Computed values

When Nd2NiO4 (space group Fmmm) is calculated with HSE06 hybrid DFT, the largest spin moment on one atom is 2.876 μB. In experiments on Nd2NiO4 (P42/ncm), the ordered moment is 3.2 μB (for Nd, at 1.5 K, by neutron diffraction, on a polycrystal). When monoclinic InSe (space group C2/m, No. 12) ((010) biaxial strain, ε∥ = +2.25%, ε⊥ = 0) is calculated with HSE06@PBE, the calculated band gap is 0.97 eV. Measurements on unstrained InSe (R3m) find a band gap of 1.22 eV (modulated reflectance at room temperature). We ran MACE-MPA-0 (machine-learned potential) on rutile VO2 and found that its bulk modulus is 210 GPa. In experiments on VO2 (monoclinic M1, P21/c), the bulk modulus is 194 GPa (single crystal, 300 K, single-crystal XRD equation of state). We ran DFT (PBEsol) on monoclinic ordered W0.5Mo0.5O3 (space group P2_1/c, No. 14) and found that its energy of formation is -2.07 eV/atom. We ran MACE-MPA-0 (machine-learned potential) on monoclinic La2Ru3Fe3Si4 (space group P2/m, No. 10) and found that its volume is 16.1 Å³/atom. We ran DFT (PBEsol) on rhombohedral Cd3InAlO6 (space group R3m, No. 160) (remark: doubtful: the gap is so narrow that the bands may be crossed or inverted) and found that its calculated band gap is 0.02 eV. When Mg2GeSiO6 (space group R3) (-2.4% biaxial strain in the (0001) plane) is calculated with DFT (PBEsol), the hole mass (harmonic mean over directions) is 1.671 m_e, the energy relative to the unstrained cell is 17.91 meV/atom and the mean in-plane stress, positive in tension is -12.85 GPa. When cubic AlN (space group Fm-3m, No. 225) ((001) biaxial strain, ε∥ = -3%, ε⊥ = 0) is calculated with PET-MAD-S 1.6+D3(BJ) (machine-learned potential) (remark: without LO-TO splitting), the top optical phonon is 598 cm-1. Experimentally, AlN (F-43m) has a highest zone-centre phonon of 646 cm⁻¹ (film, infrared spectroscopic ellipsometry). When orthorhombic PbSnO3 (space group Cmcm, No. 63) is calculated with PBE+D3(BJ), the lowest optical phonon at the zone centre (negative if imaginary) is 46.95 cm⁻¹. We ran DFT (PBE) on w-BN (+3% [11-20] uniaxial strain, lateral dimensions fixed) and found that its mean electronic relative permittivity is 4.629. As measured, unstrained BN (F-43m) has an electronic permittivity of 4.5. We ran PBE+U on cubic Ba4NbV6O16 (space group I-43m, No. 217) and found that its energy of formation is -2.76 eV/atom. We ran PBE+D3(BJ) on rhombohedral TlGaSeTe (space group R3m, No. 160) and found that its density of states within about 0.2 eV of the Fermi level is 0.114 states/eV per atom. When a sheet of HfSnSe2Te2 (on the lattice of HfTiSe2Te2) is calculated with DFT-LDA (remark: doubtful), the work function is 5.30 eV. When cubic Co (space group Fm-3m, No. 225) is calculated with WC, the density of states within about 0.2 eV of the Fermi level is 1.188 states/eV per atom, the mean Fermi velocity is 3.683 10⁵ m/s, the spin polarisation near the Fermi level is -73.51 %, the largest spin moment on one atom is 1.666 μB, the elastic constant C11 is 326.8 GPa and the elastic constant C12 is 192.6 GPa. In the lab, it shows a C11 of 225 GPa (298 K) and a C12 of 160 GPa (298 K). In the lab, Co (cubic close-packed (fcc), nanocrystalline, Fm-3m) shows an ordered moment of 1.8 μB (film, 21.6 nm, for Co, 300 K, SQUID magnetometry). When an ultrathin sheet of TiSn3S4Se4 is calculated with revPBE (remark: doubtful), the electron affinity is 5.73 eV. When orthorhombic ordered GeSe0.5Te0.5 (space group Pmn2_1, No. 31) is calculated with r2SCAN meta-GGA (remark: doubtful: it includes the strain energy of another functional's geometry), the energy of formation is -0.09 eV/atom. We ran HSEsol on an ultrathin sheet of ScSbSTe2 (remark: doubtful: the step to a band edge, which was taken from another method's bands, may not hold here) and found that its electron affinity is 4.57 eV. When cubic ordered Mg0.75Zn0.25O (space group P-43m, No. 215) ((001) biaxial strain, ε∥ = -1.5%, ε⊥ = 0) is calculated with HSE06@PBE, the calculated band gap is 4.44 eV. We ran PET-OMat-S (machine-learned potential) on B2 AuZn and found that its volume is 16.2 Å³/atom. Measurements on AuZn (Pm-3m) find a volume of 15.58 Å³/atom (diffraction). We ran PBE+D3(BJ) on monoclinic Sn3GeSi2N8 (space group Pm, No. 6) (+0.8% biaxial strain parallel to (010)) and found that its volume is 14.1 Å³/atom. When HfNbO4 (space group P-4m2) is calculated with SevenNet-0 (machine-learned potential) (remark: without LO-TO splitting), the top optical phonon is 553 cm-1. We ran RPBE on RuAg (space group P-6m2) and found that its net moment is 0.61 μB/atom. We ran DFT (PBE) on hcp Fe (space group P63/mmc) and found that its density of states within about 0.2 eV of the Fermi level is 1.139 states/eV per atom and its mean Fermi velocity is 3.916 10⁵ m/s. We ran HSE06@PBE on monoclinic SnGe3Si2N8 (space group Pm, No. 6) (uniaxial strain ∥ [010]: -0.8%) and found that its calculated band gap is 3.61 eV.